cuprite Cu2O
functional: PBE
atomic volume: 13 Å³/atom
measured: volume 12.96 Å³/atom (diffraction)

W2Mo2Se3STe4, 2D form
functional: PBE
remark: doubtful
E_vac − E_CBM: 4.2 eV

TiSnTe4 [P3m1], Nb substituting for Ti, 1 in 4
functional: LDA
near-Fermi-level density of states (DOS, window half-width ≈ 0.4 eV): 0.647 states/eV per atom

Hf3Ti2N5 [C2/m], O dopant on a N site (site 1 of 3), 1 in 15
functional: PBE
ΔE_sub: -1.3 eV

(110)-oriented LaVN2F2 surface [Imma], 10.7 Å film
functional: PW91
surface energy σ: 0.6 J/m²

Bi, (0001) film, about 8 Å thick, with Sn for the outermost Bi
functional: PBEsol
work function Φ: 4.3 eV

CdPtF6 [R-3], Bi dopant on a Pt site, 1 in 4
functional: LDA
theoretical largest energy gap near the Fermi level: 1.683 eV
theoretical HOMO-LUMO gap: 0.097 eV

TiIn [P-6m2], (11-20) surface, 4.6 Å film
functional: PBEsol
remark: doubtful: it includes the strain energy of another functional's geometry
surface energy σ: 1.1 J/m²

R8 Si [R-3], Ga at a substitutional site (site 1 of 2), 1 in 32
functional: r2SCAN
ΔE_sub: 0.6 eV

W2Mo2S5Se3 [Pm]
functional: PBE+D3(BJ)
atomic volume: 18 Å³/atom

HfTiO4 [P-421m], (001) surface, 18.5 Å film
functional: HSEsol
theoretical minimum vertical band gap: 4.034 eV

Si3H, sheet
functional: HSE06
theoretical minimum vertical band gap: 2.488 eV